Computed values

mBEEF gives orthorhombic K₂PdF₃Cl (Amm2) an E_f of -2.24 eV/atom.
LDA gives trigonal MgZn₅O₆ (P3̄m1) (remark: doubtful: it includes the strain energy of another functional's geometry) an E_f of -1.86 eV/atom.
MACE-MPA-0 (machine-learned potential) gives tetragonal Lu₄Si₃GeS₄ (I4̄2m) an E_f of -1.30 eV/atom.
r²SCAN predicts that tetragonal LaFe₂Ga₂ (I4/mmm) has an E_f of -0.24 eV/atom.
WC predicts that rhombohedral AgInTe₂ (silver indium telluride) (R3m) (remark: doubtful: it includes the strain energy of another functional's geometry) has an E_f of -0.15 eV/atom. Experimentally, AgInTe2 (I-42d) has a formation enthalpy of -123 kJ/mol.
HSE06 gives Hg4Se3S (Amm2) an E_f of -0.25 eV/atom.
r²SCAN gives tetragonal Zn₄S₂SeTe (I4̄2m) an E_f of -0.81 eV/atom.
r2SCAN+rVV10 gives trigonal MnTe₂ (manganese ditelluride) (P3̄m1) an E_f of -0.43 eV/atom. In the lab, MnTe2 (Pa-3) shows a formation enthalpy of -0.431 eV per atom (at 298 K, from electromotive forces at 300–450 K).